Calculated properties

crystal	space group	system	theory	remark	result	expt.
Al<sub>3</sub>RhHf<sub>2</sub>	#166	germanium on the aluminum site (Ge<sub>Al</sub>), 16.7% Ge doping	SCAN+rVV10	-	N(E) within ~0.4 eV of E<sub>F</sub> 0.681 states/eV per atom	-
YCa<sub>6</sub>Se<sub>8</sub>	#139	cadmium on the calcium site (Cd<sub>Ca</sub>), site fraction 1/12	r²SCAN	-	N(E) within ~0.4 eV of E<sub>F</sub> 0.423 states/eV per atom	-
NiFeCo<sub>2</sub>	#25	-	GGA-PBEsol	doubtful	N(E) within ~0.4 eV of E<sub>F</sub> 1.151 states/eV per atom; spin polarisation of the electronic states near the Fermi level -35.74 %; energy relative to the composition-weighted average of CoNi and CoFe in their P-6m2 forms -29.58 meV per atom	-
Al<sub>2</sub>PtHf<sub>6</sub>	#189	-	LDA	-	N(E) within ~0.4 eV of E<sub>F</sub> 0.889 states/eV per atom	-
RhMg<sub>2</sub>Sr	#160	cadmium on the magnesium site (Cd<sub>Mg</sub>) (site 1 of 2), site fraction 1/16	optPBE-vdW	-	N(E) within ~0.4 eV of E<sub>F</sub> 0.498 states/eV per atom	-
Zr<sub>5</sub>Sb<sub>3</sub>P	#193	neutral nitrogen interstitial (N<sub>i</sub>), simulation box of 36 atoms	r2SCAN+SOC	-	N(E) within ~0.4 eV of E<sub>F</sub> 0.508 states/eV per atom	-
NiPdScMg	#216	-	GGA-PBEsol	-	N(E) within ~0.4 eV of E<sub>F</sub> 0.614 states/eV per atom	-
Nb<sub>4</sub>Hf<sub>3</sub>C<sub>2</sub>N<sub>5</sub>	#1	selenium on the nitrogen site (Se<sub>N</sub>) (site 3 of 5), site fraction 1/10	LDA	doubtful: the cells may differ in a second way, such as a distortion that only some of them made, so their differences needn't come from the stated change	N(E) within ~0.4 eV of E<sub>F</sub> 0.319 states/eV per atom	-
RuO<sub>2</sub>	#136	-	HSE	-	N(E) within ~0.4 eV of E<sub>F</sub> 0.232 states/eV per atom	-
BiRh<sub>3</sub>Mg<sub>3</sub>	#166	arsenic on the bismuth site (As<sub>Bi</sub>), site fraction 1/4	GGA-PBEsol	-	N(E) within ~0.4 eV of E<sub>F</sub> 0.425 states/eV per atom	-
Au<sub>3</sub>Pt	#187	silver on the platinum site (Ag<sub>Pt</sub>), site fraction 1/9	HSE	doubtful	N(E) within ~0.4 eV of E<sub>F</sub> 0.351 states/eV per atom	-
paramontroseite VO2	Pnma	Mn substituting for V, 25% Mn	PBEsol+SOC	-	N(E) within ~0.4 eV of E<sub>F</sub> 0.567 states/eV per atom; net spin magnetisation per cell 5.888 μ_B; maximum site-projected spin moment 2.838 μ_B; maximum absolute local orbital moment 0.025 μ_B	-
HgSn<sub>2</sub>Pb<sub>3</sub>Te<sub>6</sub>	#6	gallium on the lead site (Ga<sub>Pb</sub>) (site 2 of 3), site fraction 1/6	r2SCAN+rVV10	-	N(E) within ~0.4 eV of E<sub>F</sub> 0.283 states/eV per atom	-
CuRbTe<sub>3</sub>	#15	zinc on the copper site (Zn<sub>Cu</sub>), site fraction 1/6	GGA-PBEsol	doubtful	N(E) within ~0.4 eV of E<sub>F</sub> 0.378 states/eV per atom	-
SnInZr<sub>2</sub>	#123	-	HSE	-	N(E) within ~0.4 eV of E<sub>F</sub> 0.419 states/eV per atom	-
SnPt<sub>6</sub>Ba<sub>2</sub>Ge	#12	-	r²SCAN	-	N(E) within ~0.4 eV of E<sub>F</sub> 0.316 states/eV per atom	-
NiPtRuV	#47	-	r²SCAN	-	N(E) within ~0.4 eV of E<sub>F</sub> 0.921 states/eV per atom	-
Nb<sub>2</sub>ZrK<sub>3</sub>O<sub>9</sub>	#164	-	r2SCAN+SOC	-	N(E) within ~0.4 eV of E<sub>F</sub> 0.390 states/eV per atom	-
ScTe	#194	-	r2SCAN+rVV10	-	N(E) within ~0.4 eV of E<sub>F</sub> 0.641 states/eV per atom	-
Nb<sub>4</sub>GeC<sub>2</sub>Sb	#187	silicon on the germanium site (Si<sub>Ge</sub>), site fraction 1/4	r²SCAN	-	N(E) within ~0.4 eV of E<sub>F</sub> 0.439 states/eV per atom	-
MoWNb<sub>2</sub>	#123	neutral molybdenum antisite on the niobium site (Mo<sub>Nb</sub>), simulation box of 32 atoms	HSE03	-	N(E) within ~0.4 eV of E<sub>F</sub> 0.583 states/eV per atom	-
Ta3NbMo4	P4/mmm	-	LDA	-	N(E) within ~0.4 eV of E<sub>F</sub> 0.696 states/eV per atom	-
Nb<sub>3</sub>As<sub>2</sub>P	#44	neutral arsenic antisite on the phosphorus site (As<sub>P</sub>), simulation box of 36 atoms	HSE12	-	N(E) within ~0.4 eV of E<sub>F</sub> 0.151 states/eV per atom	-
ZrHf<sub>3</sub>C<sub>2</sub>N<sub>2</sub>	#160	neutral carbon vacancy (V<sub>C</sub>) (next to 6 Hf), simulation box of 32 atoms	TM	-	N(E) within ~0.4 eV of E<sub>F</sub> 0.250 states/eV per atom	-
RhNi2Al3	P4/mmm	-	r2SCAN+rVV10	-	N(E) within ~0.4 eV of E<sub>F</sub> 0.400 states/eV per atom	-
Bi2Te3-type In<sub>2</sub>Te<sub>3</sub>	-	rhenium on the indium site (Re<sub>In</sub>), site fraction 1/14	HSE12s	-	N(E) within ~0.4 eV of E<sub>F</sub> 0.217 states/eV per atom	-
TaZrC<sub>2</sub>	#156	neutral zirconium vacancy (V<sub>Zr</sub>) (site 3 of 3), simulation box of 36 atoms	HSEsol+SOC	-	N(E) within ~0.4 eV of E<sub>F</sub> 0.198 states/eV per atom	-
Zr3AlS	Cmcm	Pb substituting for Zr (15-fold site), 1 in 18	r2SCAN+SOC	-	N(E) within ~0.4 eV of E<sub>F</sub> 0.557 states/eV per atom	-
U2Co2In	P4/mbm	Zn substituting for In, 16.7% Zn	SG4	-	N(E) within ~0.4 eV of E<sub>F</sub> 1.887 states/eV per atom	-
AlCo<sub>2</sub>Ta	#225	-	r²SCAN	-	N(E) within ~0.4 eV of E<sub>F</sub> 0.209 states/eV per atom; maximum site-projected spin moment 1.171 μ_B	ordered moment 0.75 μB (for Co)
Ga<sub>2</sub>ZnRuSc<sub>4</sub>	#166	iridium on the ruthenium site (Ir<sub>Ru</sub>), site fraction 1/4	MS1	-	N(E) within ~0.4 eV of E<sub>F</sub> 0.448 states/eV per atom	-
quadruple perovskite Mn<sub>7</sub>BiO<sub>12</sub>	#8	neutral manganese vacancy (V<sub>Mn</sub>) (site 3 of 5), simulation box of 40 atoms	r²SCAN	-	N(E) within ~0.4 eV of E<sub>F</sub> 0.174 states/eV per atom; spin polarisation of the electronic states near the Fermi level 100 %; net spin magnetisation per cell 49 μ_B; maximum site-projected spin moment 3.619 μ_B	-